Calculated properties

Q: What does G0W0 with the Bethe-Salpeter equation (from r2SCAN) give for Ruddlesden-Popper Ba2SnO4 (I4/mmm)?
A: The lowest direct exciton energy (G0W0+BSE) is 4.91 eV and the theoretical binding energy of the exciton associated with the optical gap is 0.38 eV.

Q: What does r2SCAN meta-GGA give for Br₅InSn₂ (I4/mcm)?
A: The K0 is 14 GPa.

Task: estimate the r2SCAN meta-GGA result for Ca₂GaZn₃ (Cm).
Answer: K0 52 GPa

Task: estimate the r2SCAN+rVV10 result for the (112̄0) face of Au₂GaMg (P6₃/mmc).
Answer: γ_surf 1.22 J/m^2

Q: What does DFT (PBEsol) give for LiCoSn4 (I4/mcm)?
A: The density ρ is 7.62 g/cm3, the energy relative to competing phases is -4 meV atom⁻¹ and the DOS(EF) is 0.32 per eV per atom.

Q: What does vdW-DF-cx give for SeTa₂ (P3̄m1)?
A: The V/N is 19.4 Å³ per atom.
Measurements on SeTa2 (P4/nmm) find a volume of 18.67 Å³/atom (diffraction).

Task: estimate the r2SCAN meta-GGA result for the (102̄) face of Bi₃LaTe₆ (P2₁/m).
Answer: γ_surf 0.22 J/m^2

Task: estimate the r2SCAN+U result for As₃FeO₆ (Cmc2₁).
Answer: density ρ 3.96 g/cm3 and energy relative to competing phases 205 meV atom⁻¹

Q: What does r2SCAN+D4 give for BrHf (R3̄m)?
A: The density ρ is 8.73 g/cm3, the energy relative to competing phases is -106 meV atom⁻¹ and the DOS(EF) is 0.12 per eV per atom.

Task: estimate the r2SCAN+rVV10 result for AgK₃Se₈Sn₃ (P4/nbm).
Answer: magnetic moment per atom 0.00 Bohr magnetons per atom

Q: What does the study of a defect (r2SCAN+rVV10, against HSE06's band edges) give for W_As in alpha-As₄S₄?
A: The energy of formation of the defect with the Fermi energy at the gap centre, in the growth limit that favours it is 4.19 eV.

Q: What does HSE06, as a correction to r2SCAN+rVV10 give for the (001) face of Ag₂HgSiTe₄ (I4̄2m) (remark: about 0.5 eV more on a face of like energy)?
A: The HSE06 ionization potential is 4.91 eV and the electron affinity (EA) from the HSE06 hybrid functional is 4.10 eV.

Q: What does the study of a defect (r2SCAN, against HSE06's band edges) give for interstitial F in Al2SiTe (I-42d)?
A: The energy of formation of the defect with the Fermi energy at the gap centre, in the growth limit that favours it is 1.61 eV and the interstitial formation energy at mid-gap (elemental reference) is -3.55 eV.

Task: estimate the r2SCAN+rVV10 result for Cl₂₄Rh₇Se₃₆V (P1) (remark: the magnetic order is undecided).
Answer: magnetic moment per atom 0.03 Bohr magnetons per atom

Task: estimate the r2SCAN meta-GGA result for CaCdO₂ (Pnma).
Answer: shallow-donor binding energy in the hydrogenic effective-mass approximation 18.7 meV, hydrogenic donor radius 23.4 Å and static relative permittivity εr screening a point charge 16.4

Q: What does r2SCAN meta-GGA give for the (131) surface of Na3Mg2SbS6 (C2/m)?
A: The γ_surf is 0.38 J/m^2.

Q: What does r2SCAN+rVV10 give for the (10-10) surface of Sc10In3Te3 (P-62m)?
A: The γ_surf is 1.17 J/m^2.

Task: estimate the r2SCAN+U result for CaFeLaO₆W (P1).
Answer: K0 152 GPa

Q: What does r2SCAN meta-GGA give for the (211) face of BaHg (Pm3̄m)?
A: The γ_surf is 0.50 J/m^2.

Task: estimate the HSE06 hybrid DFT result for Mg₃SSe₂ (Cmc2₁).
Answer: ΔEf -1.47 eV per atom

Q: What does r2SCAN meta-GGA give for neutral V_O in HfMgO₃ (R3c) (in the oxygen-rich limit)?
A: The energy of formation is 7.25 eV.

Task: estimate the r2SCANh result for monoclinic Gd₂MoO₆.
Answer: theoretical smallest direct gap 3.30 eV, theoretical Eg^SOC 3.29 eV and density ρ 7.09 g/cm3
Experiment gives Gd2MoO6 (C2/c) a band gap of 3.28 eV (powder, absorption edge from reflection spectrum).

Task: estimate the HSE06 with spin-orbit coupling result for Bi₂Pb₄Se₇ (C2/m).
Answer: theoretical E_gap 0.09 eV

Task: estimate the r2SCAN+rVV10 result for As_Se in CsSe₂Y (R3̄m).
Answer: Huang–Rhys parameter S of the defect center 23.1 and acceptor emission bandwidth at RT 0.37 eV